Simulation summary

Calculations on the TiNbSi₄ (110) surface (F222, No. 22) (4.2 Å thick) with r2SCAN+rVV10 yield a WF of 4.14 eV. With DFT-PBEsol, we obtain for a substitutional As impurity at the P site (AsP) in beta-BaZn₂P₂ (on 1 of 10 sublattice sites) a ΔE_sub of 0.11 eV. With revPBE+D3(BJ), we obtain for the tetragonal germanium(IV) oxide (110) surface (6.3 Å thick) an electron affinity χ of 5.95 eV. With DFT (r2SCAN), we obtain for a substitutional As impurity at the Sb site (AsSb) in La₂Sb (I4/mmm, No. 139) (on 1 of 10 sublattice sites) (remark: doubtful: it includes the strain energy of another functional's geometry) a ΔE_sub of -0.17 eV. Calculations on a slab cut parallel to the (110) plane of MnNi₂Si (thickness ≈ 8 Å) with r2SCAN+rVV10 yield a WF of 4.74 eV. Calculations on Sr3ZrHfTiO9 (Amm2) with DFT (LDA) yield a calculated Eg of 2.56 eV. Calculations on the (10-10) surface of RuNi (R-3m) (3.7 Å film) with DFT-PBEsol yield an avg. NN distance rNN of 2.442 Å, a film thickness t from the outermost nuclear positions of 2.974 Å and a smallest interatomic separation of 2.411 Å. With MACE-MPA-0 (machine-learned potential), we obtain for ScInAl₂O₆ (R3, No. 146) an elastic stiffness constant C44 of 92.41 GPa, a Poisson's ratio from the Hill-averaged bulk and shear moduli of 0.261, a vL (polycrystal) of 7.734 km s⁻¹, a vt (polycrystal) of 4.401 km s⁻¹ and a Debye temperature (elastic) of 669.4 K. With DFT (LDA), we obtain for a freestanding sheet of Sn₂Ge₂SSe₃ (Pm, No. 6) (2 layers thick) a calculated Eg of 0.63 eV. With DFT-PBEsol, we obtain for the (11-20) surface of CaV2As2 (P-3m1) (3.9 Å film) an electron affinity χ of 4.15 eV. Calculations on the NaYbS₂ (112̄0) surface (R3̄m, No. 166) (5.9 Å thick) with DFT-PBE (remark: 4f levels left out) yield an electron affinity χ of 2.77 eV. With DFT-PBE, we obtain for N substituting for O (site 4 of 4) in BaSrTi2O6 (Amm2) (16.7% N) a calculated maximum bandgap in the neighbourhood of the Fermi energy of 0.986 eV and a calculated HOMO-LUMO energy gap ΔEHL of 0.000 eV. As measured, Ba0.5Sr0.5TiO3 (alloy, Pm-3m) has an optical gap of 3.2 eV (film, spin-coated at 8000 rpm on Si(100), annealed 850 C, reflectance Tauc plot). Calculations on a neutral Te vacancy (VTe) (site 3 of 7) in GeBi₃SbTe₇ (P3m1, No. 156) (36-atom supercell) with rev-vdW-DF2 yield an average outward relaxation of the first-neighbor shell around the defect of -0.232 Å and a maximum atomic displacement in the host lattice of 0.246 Å. Calculations on the (110) surface of YSc3InN5 (I4mm) (9.2 Å film) with DFT (LDA) yield an ionization potential of 3.84 eV. Calculations on sodium aluminum tetrafluoride (Cmcm, No. 63) with DFT (r2SCAN) yield a lattice parameter a of 3.615 Å, a length of lattice vector b of 14.88 Å, a unit-cell parameter c of 5.238 Å, a ρ of 2.969 g/cm^3, an avg. NN distance rNN of 1.878 Å and an average bond length from Al to its 6 closest atoms of 1.803 Å. When it is measured, a = 3.612, b = 14.947, c = 5.262 Å (diffraction, on the paper's own axes). Calculations on the PbSi₅C₆ (101̄0) surface (P31m, No. 157) (4.8 Å thick) with HSE06@PBE yield a calculated direct band gap of 1.254 eV. With PET-MAD-S 1.6 (machine-learned potential), we obtain for Al3GaSb3Bi (Pmm2) a vt (polycrystal) of 2.297 km s⁻¹ and a Debye temperature (elastic) of 244.8 K. Calculations on the (101) surface of rutile SnO2 (P42/mnm) (10.8 Å film) with DFT-PBE yield a surface energy γ of 1.38 J/m². With DFT (r2SCAN), we obtain for a substitutional Sc impurity at the Ti site (ScTi) in ordered Zr₀.₅Ti₀.₅O₂ (I4̄m2, No. 119) (-1% biaxial strain in the (001) plane, 1/5 doping) (remark: doubtful: it includes the strain energy of another functional's geometry) a ΔE_sub of 1.57 eV. With DFT-PBEsol, we obtain for NbSiP (P4/nmm, No. 129) a density of states within about 0.4 eV of the Fermi energy of 0.224 states/eV per atom. With BLYP, we obtain for the niobium(III) nitride (110) surface (I4₁md, No. 109) (4.1 Å thick) a WF of 2.14 eV. Experiment gives NbN (phase not stated) a work function of 3.92 eV. Calculations on Si substituting for Al in AlGaAs2 (P4/mmm) (1 in 8) with PBE+D3(BJ) yield a density of states within about 0.4 eV of the Fermi energy of 0.468 states/eV per atom. With DFT-PBEsol, we obtain for Y₃ScIn₂N₆ (Pmmm, No. 47) a me* of 0.10 m_0. Calculations on the HfTiN (010) surface (Pmn2₁, No. 31) (10.4 Å thick) with DFT-PBE yield a density of states within about 0.2 eV of the Fermi energy of 0.922 states/eV per atom. With DFT (r2SCAN), we obtain for ZnCdIn4O8 (F-43m) (remark: doubtful) a hole conductivity effective mass (directional harmonic mean) of 2.838 m_0. With DFT (LDA), we obtain for a neutral N vacancy (VN) (next to 6 Zr) in TiZr₂N₃ (P3̄m1, No. 164) (24-atom supercell) a density of states within about 0.4 eV of the Fermi energy of 0.400 states/eV per atom. With DFT-PBE, we obtain for TaW₂N₃ (P6̄2c, No. 190) a lattice parameter a of 5.025 Å, a unit-cell parameter c of 5.777 Å, a ρ of 15.53 g/cm^3, an avg. NN distance rNN of 2.212 Å and a smallest interatomic separation of 2.212 Å. With DFT-PBEsol, we obtain for a substitutional In impurity at the Sn site (InSn) in Heusler TiFe₂Sn (on 1 of 8 sublattice sites) a lattice parameter a of 5.960 Å, a mean distance between the dopant and its 8 nearest neighbours of 2.596 Å and a relative variation of the volume per atom of 0.088 %. Calculations on a freestanding sheet of CaCdI₄ (P2/m, No. 10) (4 layers thick) with HSEsol yield a calculated Eg of 3.24 eV. Calculations on a neutral Ni vacancy (VNi) (site 2 of 2) in Ni₃Fe (I4/mmm, No. 139) (Ni-rich environment, 32 atoms per supercell) with DFT-PBE (remark: doubtful) yield an E_f of 1.74 eV. With DFT-PBE, we obtain for the tetragonal hafnium(IV) oxide (100) surface (5.3 Å thick) an ionization potential of 4.64 eV. Calculations on the iridium (001) surface (21.1 Å thick) with revPBE yield a density of states within about 0.2 eV of the Fermi energy of 1.057 states/eV per atom.